Calculated properties

trigonal Mo2Sn2SSe7 (P3m1, No. 156) | PBE+D3(BJ) | volume: 21.8 Å³ per atom
hexagonal NbVSe4 (P-6m2, No. 187), constrained to the VNbS4 lattice | PBE+D3(BJ) | net magnetic moment: 0.14 μB per atom
trigonal NbSiC2 (P3m1, No. 156) | GGA-PBEsol | density of states within about 0.2 eV of the Fermi level: 0.242 states/eV per atom
CsInV2O7 (P2/c) | PBE+U | largest spin moment on one atom: 0.000 μB
rhombohedral AlAgGe2O6 (R-3, No. 148) | PW91 | mean electron effective mass: 0.37 electron masses
orthorhombic Zr2PbSrO6 (Pmm2, No. 25), uniaxial strain ε = -1.2% along [010] | GGA-PBE (remark: doubtful) | hole mass (harmonic mean over directions): 1.892 m_e
rhombohedral FeLaO3 | r2SCAN meta-GGA | density of states within about 0.2 eV of the Fermi level: 0.171 states/eV per atom | largest spin moment on one atom: 3.916 μB [measured: FeLaO3 (Pnma): ordered moment 3.77 μB (powder, for Fe, time-of-flight neutron diffraction)]
trigonal VGaRb4F12 (P-3m1, No. 164), ε = +3% along [0001], all other strain components zero | GGA-PBEsol (remark: without LO-TO splitting) | highest zone-center phonon frequency: 690 cm⁻¹
antifluorite Mg2Ge | optB88-vdW | bulk modulus: 51 GPa [measured: bulk modulus 54.6 GPa (Voigt average from measured stiffnesses)]
Ru2PtAg (P3m1), at 12 GPa | r2SCAN meta-GGA | volume: 14.2 Å³ per atom
rhombohedral Si7C6Ge (R3m, No. 160), pressurized to 4 GPa | rev-vdW-DF2 | change in volume: -5.233 %
marcasite-type FeSe2 (Pnnm, No. 58) | LDA+U (remark: without LO-TO splitting) | highest zone-center phonon frequency: 340 cm⁻¹
monoclinic ZnCdMg2O4 (Pm, No. 6), biaxially strained by -0.8% in the (001) plane | revPBE+D3(BJ) | calculated band gap: 1.30 eV
hexagonal NbNaSeS (P-6m2, No. 187), uniaxial strain ε = -0.75% along [0001] | DFT-LDA | calculated band gap: 0.54 eV
WSSe, sheet, -0.75% biaxial strain in its plane | GGA-PBEsol (remark: without LO-TO splitting) | highest zone-center phonon frequency: 422 cm⁻¹
PtNiCu3 (P3m1) | GGA-PBEsol | Drude plasma energy (mean over directions): 3.888 eV | Drude plasma energy (in the basal plane): 3.150 eV | Drude plasma energy (along c): 5.052 eV | resistivity times mean free path, ρλ (mean over directions): 13.10 10⁻¹⁶ Ω m² | resistivity times mean free path, ρλ (in the basal plane): 16.30 10⁻¹⁶ Ω m² | resistivity times mean free path, ρλ (along c): 9.409 10⁻¹⁶ Ω m²
orthorhombic HfSrO3 (Imma, No. 74), +3% biaxial (001) strain at constant perpendicular cell length | WC | energy relative to the unstrained cell: 26.81 meV/atom | mean in-plane stress, positive in tension: 9.955 GPa
GeSi7C8 (Cm), on the lattice of SnSi7C8 | GFN1-xTB (tight binding) | mean electron effective mass: 0.54 electron masses
monoclinic Sn3S4Se2 (Cm, No. 8), biaxially strained by -2.25% in the (001) plane | PET-OMAD-S+D3(BJ) (machine-learned potential) | energy relative to the unstrained cell: 9.740 meV/atom | mean in-plane stress, positive in tension: -3.340 GPa
monoclinic GeZrO4 (P2_1/m, No. 11) | GGA-PBE | mean electron effective mass: 1.22 electron masses
tetragonal PbCsCl2Br (P4/mmm, No. 123) | GGA-PBE | lowest optical phonon at the zone centre (negative if imaginary): -28.22 cm⁻¹
CoNi3Si8 (Pmmm), -1.5% biaxial strain in the (001) plane | PET-OMat-S (machine-learned potential) | energy relative to the unstrained cell: 4.082 meV/atom | mean in-plane stress, positive in tension: -3.433 GPa
In3GaN3As (P3m1), -1% biaxial strain in the (11-20) plane | GGA-PBEsol | calculated band gap: 0.00 eV
rock-salt SnS (Fm-3m) | SCAN | longitudinal speed of sound in a polycrystal: 4.504 km/s | transverse speed of sound in a polycrystal: 2.571 km/s | elastic Debye temperature: 293.2 K [measured: SnS (Pnma): longitudinal speed of sound 3715 m/s, or 3.715 km/s (ultrasonic pulse echo), transverse speed of sound 1701 m/s, or 1.701 km/s (ultrasonic pulse echo); SnS (orthorhombic layer, Pnma): Debye temperature 300 K (calorimetric, three-dimensional Debye fit over narrow temperature range)]